Simulation summary

FeRh2Ga3 (space group P4/mmm) (on the lattice of FeRh2Al3) was studied in HSE06, where its C33 equals 390.1 GPa, its C44 equals 116.8 GPa, its polycrystalline Poisson's ratio ν (Hill average) equals 0.292, its polycrystalline longitudinal sound velocity equals 6.146 km s⁻¹, its polycrystalline transverse sound velocity equals 3.333 km s⁻¹ and its elastic Debye temperature θD equals 477.3 K.
Cd5Hg2S7 (space group R3m) was studied in GGA-PBEsol, where its mh* (harmonic average over directions) equals 0.160 m₀.
Within PBEsol+DMFT, Mo1 Ta2 Ti1 (space group Immm) is found to have a highest long-lived on-site d-electron moment in the paramagnetic (PM) phase of 0.112 μB, a maximum equal-time d-shell moment of 1.728 μB and a QP mass enhancement of 1.073.
Within HSE06, Au1 In2 Ir1 Mg4 (space group P-6m2) is found to have a bulk modulus B0 of 81 GPa.
C1 Cr2 N1 (space group Ama2) was studied in r²SCAN, where its density equals 6.596 g/cc, its average nearest-neighbor distance equals 2.022 Å, its lattice parameter along the a axis equals 5.154 Å, its cell length b equals 9.372 Å and its lattice parameter c equals 5.421 Å.
Within r²SCAN, Hf2 Ru1 Ti1 (space group P4/mmm) (-1.5% equibiaxial strain in (001)) is found to have a volume per atom of 18.0 Å^3/atom.
B1 Ni6 Sc2 (space group Fm-3m) was studied in PET-OMat-S (machine-learned potential), where its ΔHf equals -0.52 eV atom⁻¹.
W2CoPtNi2 (space group P4mm) was studied in vdW-DF-cx, where its net spin moment equals 0.25 Bohr magnetons per atom.
Within SevenNet-0+D3(BJ) (machine-learned potential), Ba2 Ca1 F2 Se2 (space group P-4m2) is found to have a volume per atom of 26.9 Å^3/atom.
As2 Mg6 Mn1 (space group P-62m) (P-62m configuration, 42% heteroatomic pairs) was studied in GGA-PBEsol (remark: not the ground state), where its density equals 3.228 g/cc, its average nearest-neighbor distance equals 2.744 Å, its lattice parameter along the a axis equals 7.202 Å and its lattice parameter c equals 8.030 Å.
Ca2PbCl6 (space group P-31c) was studied in PET-OMAD-S+D3(BJ) (machine-learned potential), where its Hill-averaged shear modulus GH equals 10.42 GPa, its VRH Young's modulus equals 26.80 GPa, its max. Γ phonon freq. (computed cell) equals 263.4 1/cm, its energy per atom referenced to the P-31m-ordered phase with 67% unlike pairs equals -1.069 meV per atom and its polycrystalline Poisson's ratio ν (Hill average) equals 0.286.
As1 Au1 K1 Li1 (space group R3m) was studied in HSE06, where its computed band gap Eg equals 0.00 eV.
ordered AlP0.2As0.6Sb0.2 (space group Imm2) (same cell size and shape as Ga5PAs3Sb) was studied in MS-PBEl (remark: doubtful), where its mh* (harmonic average over directions) equals 0.307 m₀.
As1 In3 Te4 Zn1 (space group P1) (P1 configuration, 50% heteroatomic pairs) was studied in r²SCAN, where its volume per atom equals 33.0 Å^3/atom.
Within r²SCAN, Ba1 Bi1 O6 Rh1 (space group P-31c) is found to have a volume per atom of 16.2 Å^3/atom.
magnesium boron nitride (Mg3BN3) (space group P4/mmm) (uniaxial strain ∥ [001]: +1.5%) was studied in evGW0@r2SCAN, where its computed smallest valence-to-conduction band gap at the same k-point equals 2.355 eV.
Within PET-MAD-S 1.6 (machine-learned potential), Pb7 Se8 Sn1 (space group Fm-3m) (+1% equibiaxial strain in (001)) is found to have a volume per atom of 29.8 Å^3/atom.
Al2 Au1 Pd1 (space group C2/m) was studied in PET-MAD-S 1.6 (machine-learned potential), where its ΔHf equals -0.61 eV atom⁻¹.
Ir2 Nb1 O8 V1 (space group Pmmm) was studied in PET-OMat-S (machine-learned potential), where its volume per atom equals 11.2 Å^3/atom.
Within r²SCAN, layered perovskite strontium orthotitanate (applied [110]–[001] shear of +4.5%) is found to have an energy relative to the unstrained structure of 6.290 meV per atom and a shear stress of 3.281 GPa.
Within r²SCAN, Na4Li4HfSnO8 (space group P-1) is found to have a lattice parameter along the a axis of 5.693 Å, a cell length b of 6.335 Å, a lattice parameter c of 6.370 Å, a density of 4.267 g/cc and an average nearest-neighbor distance of 2.036 Å.
C13H6Se12 (space group P-1) (same cell size and shape as C13H6S12) was studied in vdW-DF-cx, where its electronic DOS in a window of about ±0.4 eV centered on the Fermi energy equals 0.076 states/eV per atom.
Within GGA-PBEsol, cuprous chromite (CuCrO2) (space group P6_3/mmc) ((0001)-plane biaxial strain: +1.5%, cell clamped out of plane) is found to have a highest spin magnetic moment among all atomic sites of 2.836 μB, a magnetocrystalline anisotropy K per atom (K > 0 for an easy axis) of 0.013 meV per atom, a K_MCA (> 0 for an easy axis) of 0.190 MJ/m³, an atomic orbital magnetic moment (most magnetic element) of -0.031 μB, an energy relative to the unstrained structure of 4.478 meV per atom and an average in-plane normal stress (+ tensile, − compressive) of 4.748 GPa. Experimentally, CuCrO2 (R-3m) has an ordered moment of 2.8 μB (for Cr, give or take 0.2, the largest moment of an elliptical helix, at 5 K, by neutron diffraction, on a single crystal).
Within PET-MAD-S 1.6 (machine-learned potential), Mg2 Sn1 Te5 Zn2 (space group I-4m2) (remark: without LO-TO splitting) is found to have a highest optical phonon frequency at Γ of 301 1/cm.